{"formula": "Al₂GaInP₄", "sg": "P4̄2m", "case": "Sn substituting for In, sublattice concentration 1/4", "xc": "PBE", "lattice constant a [Å]": 5.603, "lattice constant c [Å]": 5.636, "mean distance from the doped site to its 4 nearest neighbours [Å]": 2.549, "change in volume per atom [%]": -0.024}
{"formula": "HfPtS₄", "sg": "P2/m", "case": "isolated sheet, 1 ML", "xc": "PBE+D3(BJ)", "mean distance to the nearest neighbour [Å]": 2.447, "height between the outermost atoms [Å]": 2.977, "lattice constant a [Å]": 3.584, "lattice constant b [Å]": 5.898}
{"formula": "Ga₉InN₁₂Y₂", "sg": "P1", "xc": "PET-OMat-S (machine-learned potential)", "bulk modulus [GPa]": 143}
{"formula": "ScY", "sg": "P6̄m2", "case": "(112̄0) surface plane, 10.3 Å thick film", "xc": "PET-OMAD-S (machine-learned potential)", "surface energy [J/m²]": 1.07}
{"formula": "chalcopyrite cadmium germanium diarsenide", "sg": "I4̄2d", "case": "Ga substituting for Ge, sublattice concentration 1/8", "xc": "r²SCAN", "lattice constant a [Å]": 5.959, "lattice constant c [Å]": 11.37, "mean distance from the doped site to its 4 nearest neighbours [Å]": 2.449, "change in volume per atom [%]": -0.061}
{"formula": "AgGaSbCl", "sg": "R3m", "case": "(11-20) surface, 6.5 Å film", "xc": "PBE", "electron affinity [eV]": 4.13}
{"formula": "AlAsGaN", "sg": "P3m1", "case": "(112̄0) surface plane, 7.2 Å thick film", "xc": "PET-MAD-S 1.6 (machine-learned potential)", "surface energy [J/m²]": 0.17}
{"formula": "hexagonal close-packed zirconium", "case": "neutral H at an interstitial site, supercell of 36 atoms", "xc": "PBE", "density of states within about 0.4 eV of the Fermi level [states/eV per atom]": 1.071}
{"formula": "HfMoN₂", "sg": "P6̄m2", "case": "neutral vacancy on the N sublattice, supercell of 36 atoms", "xc": "revPBE", "density of states within about 0.4 eV of the Fermi level [states/eV per atom]": 0.476}
{"formula": "antimony tritelluride", "case": "neutral antisite Te on the Sb sublattice in a sheet, supercell of 35 atoms", "xc": "LAK", "work function [eV]": 4.18}
{"formula": "TlIn3S4", "sg": "I-42m", "xc": "r²SCAN", "volume [Å³ per atom]": 25.9}
{"formula": "LaNbO4", "sg": "I41/a", "xc": "MACE-MPA-0 (machine-learned potential)", "volume [Å³ per atom]": 14.5, "measured": "LaNbO4 (C2/c): volume 13.95 Å³/atom (diffraction)"}
{"formula": "MgSe₂Zn", "sg": "P3m1", "case": "(112̄0) surface plane, 4.1 Å thick film", "xc": "HSE06@PBE", "calculated band gap [eV]": 3.67}
{"formula": "CoNiGeSi", "sg": "P21", "case": "(100) surface, 13.7 Å film", "xc": "WC", "remark": "doubtful: it includes the strain energy of another functional's geometry", "surface energy [J/m²]": 1.14}
{"formula": "TaNO", "sg": "C2/m", "case": "(100) surface, 12.4 Å film", "xc": "PBEsol", "surface energy [J/m²]": 1.04}
{"formula": "C₅N₃Nb₄Ta₃V", "sg": "Cm", "xc": "PBE", "calculated band gap [eV]": 0.00}
{"formula": "Al₂GaP₃", "case": "(010)-oriented slab, roughly 12 Å in thickness, corresponding to a {110} face of the cubic parent", "xc": "HSE06@PBE", "calculated smallest direct gap [eV]": 2.519}
{"formula": "MgO₂Zn", "sg": "R3̄m", "case": "(112̄0) surface plane, 6.0 Å thick film", "xc": "PBEsol", "ionization potential [eV]": 4.91}
{"formula": "BiSbTe3", "case": "neutral Te-on-Sb antisite in a sheet, 20-atom cell, from the pure elements", "xc": "PBEsol", "defect formation energy [eV]": 0.96}
{"formula": "Be₃O₄Sr", "sg": "P6̄2c", "case": "neutral vacancy on the O sublattice (3-fold site), supercell of 48 atoms", "xc": "PBE", "mean outward shift of the defect site's first shell of neighbours [Å]": -0.007, "largest shift of a host atom [Å]": 0.082}
{"formula": "palladium", "sg": "Fm3̄m", "case": "(111) surface plane, 6.7 Å thick film", "xc": "MEAM (force field)", "surface energy [J/m²]": 1.43, "measured": "Pd (fcc, Fm-3m): mean surface energy 2.1 J/m²"}
{"formula": "CdS₂TeZn₂", "sg": "P3m1", "case": "P substituting for S (site 1 of 4), sublattice concentration 1/12", "xc": "PBE+D4", "remark": "doubtful: it includes the strain energy of another functional's geometry", "substitution energy [eV]": 1.60}
{"formula": "TaSnS2Se2", "sg": "Pm", "case": "neutral S-on-Se antisite (next to 2 Sn and 1 Ta), 24-atom cell", "xc": "r2SCAN+SOC", "density of states within about 0.4 eV of the Fermi level [states/eV per atom]": 0.305}
{"formula": "3C-carborundum", "case": "(110) surface plane, d_slab = 15.5 Å, hydrogen termination", "xc": "r²SCAN", "ionization potential [eV]": 5.26}
{"formula": "GeSb₂Se₂SnTe₃", "sg": "Cm", "xc": "HSE06", "calculated band gap [eV]": 0.00}
{"formula": "HfVPd2Ni4Ge4", "sg": "I4mm", "xc": "SevenNet-l3i5 (machine-learned potential)", "shear modulus (Hill average) [GPa]": 28.68, "Young's modulus (Hill average) [GPa]": 81.28, "highest zone-centre vibration of the computed cell [cm⁻¹]": 337.4, "energy of mixing from HfPdNi2Ge2 and VPdNi2Ge2 in the P4mm structure [meV/atom]": 10.31}
{"formula": "tetragonal rutile vanadium(IV) oxide", "case": "Bi substituting for vanadium, 12.5% Bi-doped", "xc": "PBEsol", "density of states within about 0.4 eV of the Fermi level [states/eV per atom]": 0.443, "spin polarisation near the Fermi level [%]": 70.28, "net spin moment of the cell [μB]": 5.998, "largest spin moment on one atom [μB]": 1.026}
{"formula": "CoCu₂", "sg": "I4/mmm", "xc": "EAM (force field)", "volume [Å³ per atom]": 11.6}
{"formula": "MoNiP₂", "sg": "P6₃/mmc", "case": "(101̄0) surface plane, 5.8 Å thick film", "xc": "r²SCAN", "density of states within about 0.2 eV of the Fermi level [states/eV per atom]": 0.591}
{"formula": "Cl₃IN₄Zr₄", "case": "isolated sheet", "xc": "r²SCAN", "hole mass (harmonic mean over directions) [m_e]": 0.510}
{"formula": "Ga2CO", "sg": "P3m1", "case": "(11-20) surface, 8.3 Å film", "xc": "PBEsol", "remark": "doubtful", "work function [eV]": 5.07}
{"formula": "Se₂SnTe₂Ti", "case": "isolated sheet", "xc": "PBEsol", "remark": "doubtful: the cell's symmetry or starting geometry may have kept it from a lower structure", "work function [eV]": 5.42}